compound, space group, system, experiment, method, remark, cell volume per atom [Å^3/atom]
Si2H6Zn, P21/c, -, -, HSE06+D3, -, 14
Mg3SiO, Pm-3m, -, -, r2SCAN, -, 15
RhPtAgAl, F-43m, at 15 GPa, -, PBEsol, -, 14
Ge2PN3, P21, -, -, PBEsol, -, 12
TaNb2W4Mo, R-3m, -, -, HSE12s, -, 16
Hf3TiFe8 intermetallic, R3m, +0.75% biaxial strain in the (10-10) plane, -, r2SCAN, doubtful, 14
CoAg2CuSn2, Immm, -, -, SevenNet-l3i5 (machine-learned potential), not the ground state, 18
SeBr3, Cm, -, -, r²SCAN+D3(BJ), -, 31
calcite-type AlBO3, R-3c, -, volume 7.91 Å³/atom (diffraction), PBEsol, -, 8
SrCd5P4 (strontium cadmium phosphide), P-3m1, -, -, MACE-MPA-0 (machine-learned potential), -, 23
TaMoCo6 intermetallic, P-6m2, -, -, MACE-MPA-0 (machine-learned potential), -, 12
Ba3Al2GeSi, C2/c, -, -, r2SCAN, -, 32
Li4SiGeS6, Cm, +3% biaxial strain in the (001) plane, -, PET-MAD-S 1.6 (machine-learned potential), -, 21
WGeO4, Pnna, -2% biaxial strain in the (001) plane, -, PBEsol, -, 13
Co2S (cobalt sulfide), Cmcm, -, -, r²SCAN+D3(BJ), -, 14
Pd2AgSb (palladium silver antimonide), P4/mmm, -, -, MACE-MPA-0 (machine-learned potential), -, 18
SnTe, P63/mmc, -, SnTe (Fm-3m): volume 31.11 Å³/atom (diffraction), r²SCAN+rVV10, -, 32
MnIr2Sn4 intermetallic, R-3m, -, -, MACE-MPA-0 (machine-learned potential), not the ground state, 20
LiMgIr4Sn4 intermetallic, Pmm2, +1.5% biaxial strain in the (001) plane, -, PET-MAD-S 1.6 (machine-learned potential), -, 19
Rb4ZnCdGeSn, Cm, -, -, HSE06, -, 39
MgLa3O (magnesium lanthanum oxide), Pmmm, -, -, MS0, -, 27
AlIn2GaP3Sb, Pm, -, -, PBEsol, -, 25
Zn3Sb2 (trizinc diantimonide), C2/m, -2.4% biaxial strain in the (010) plane, -, PBEsol, -, 24
NbMo2Se4Te2, P-6m2, -0.8% uniaxial strain along [11-20], -, r²SCAN+D3(BJ), -, 23
TiTa4W5 intermetallic, P4/mmm, -, -, PBEsol, -, 16
Ca2Au4GaGe3 (calcium gold gallium germanide), P-4m2, +1% uniaxial strain along [001], -, r2SCAN, -, 20
Hf4TeSe3, C2, -1.6% biaxial strain in the (010) plane, -, PET-OMAD-S (machine-learned potential), -, 20
Mo2VTe6 (molybdenum vanadium telluride), C2/m, -, -, r²SCAN+rVV10, -, 26
GaAl3P4 (gallium aluminum phosphide), Amm2, -, -, PBEsol, -, 20
Ca2MnO3, Immm, -, -, PBEsol, -, 12
Cs2CdClI3, Immm, -, -, r2SCAN, -, 44
Sc8Te3Se9, C2, -, -, HSE06, -, 26